Computed values

When Ru5Ge (P2/m, No. 10) is calculated with HISS, the calculated band gap E_g is 0.0 eV.
When 6H-SiC (P63mc) (+3% biaxial strain in the (11-20) plane, other dimensions held) is calculated with HSE06, the calculated minimum direct band gap is 3.975 eV. When unstrained SiC (cubic, F-43m) is measured, the smallest direct gap is 6.0 eV (300 K).
When rocksalt BeTe is calculated with PET-OMat-S (machine-learned potential), the cell volume per atom is 19 Å3/atom.
We ran PBEsol on YInSSe (R3m, No. 160) and found that its average electron effective mass is 0.54 m0.
When Au is calculated with EAM (force field), the cell volume per atom is 17 Å3/atom. In experiments on it, the volume is 16.96 Å³/atom (diffraction).
When Ba3O2Se (P-3m1, No. 164) is calculated with PBEsol, the average electron effective mass is 0.46 m0.
We ran HSE06 on Ba2ZrTiN4 (P4mm, No. 99) (biaxially strained by +2.4% in the (001) plane) and found that its cell volume per atom is 17 Å3/atom.
We ran PBEsol on CaTa2O6 (P4/mmm, No. 123) and found that its compression modulus is 212 GPa.